First-principles data

formula, space group, system, method, remark, result, experiment
AuCuNi6, "P2/m, no. 10", 1:1 superlattice, PBEsol, -, cell volume per atom 11.4 A^3/atom, -
SnY, "Cmcm, no. 63", -, r²SCAN-L, doubtful: it includes the strain energy of another functional's geometry, enthalpy of formation -0.78 eV/atom, -
AlTiW2Ta4, "P4/mmm, no. 123", 2:2 superlattice, LDA, -, density of states N(E) averaged over approximately E_F ± 0.4 eV 0.969 states/eV per atom, -
CaPd2Al, Pmmn, -, PBEsol, -, calculated E_gap 0.00 eV, -
CaCoAuSiGe, Imm2, 1 + 1 superlattice, PET-OMat-S (machine-learned potential), -, cell volume per atom 17.9 A^3/atom, -
NaLiB2C2, P-3m1, 1 + 1 superlattice, r²SCAN, -, effective mass of electrons 0.44 m_0, -
ZrHfSe2Te2, "P3m1, no. 156", 1:1 superlattice, BEEF-vdW, -, calculated E_gap 0.00 eV, -
NiCoPt2Pd2, "P21/m, no. 11", 2:2 superlattice, HSE06, -, net magnetization 0.78 μB per atom, -
Fe2CuCo2NiCdGa, Pmm2, 1 + 1 superlattice, PBEsol, -, density 9.162 g/cm3; average nearest-neighbour interatomic distance 2.482 Å; cell parameter a 3.796 Å; b lattice parameter 3.799 Å; unit-cell edge length c 6.712 Å; avg. distance from Ga to its 12 NNs 2.538 Å, -
PtNiSrGe, "P2/m, no. 10", 1:1 superlattice, TPSS, -, density of states N(E) averaged over approximately E_F ± 0.4 eV 0.514 states/eV per atom, -
Hf3Ti3Te4Se2, R32, 1 + 1 superlattice, mBEEF, -, calculated E_gap 0.00 eV, -
PbSnPt6, "R-3m, no. 166", 2:2 superlattice, PET-OMat-S (machine-learned potential), -, bulk modulus B_0 180 GPa, -
Ca2CdZnSe4, Pmm2, -, SOGGA, -, enthalpy of formation -1.05 eV/atom, -
Cs2LaReN4, I-4, -, SevenNet-0+D3(BJ) (machine-learned potential), -, cell volume per atom 22.3 A^3/atom, -
GaInSe2, -, "sheet, bilayer, 180° twist, Se on top of Se", rev-vdW-DF2, -, adhesion energy between the two layers 0.158 J/m^2, -
hexagonal close-packed Lu, -, -, HSE06, -, cell volume per atom 30.6 A^3/atom, volume = 29.69 Å³/atom (diffraction)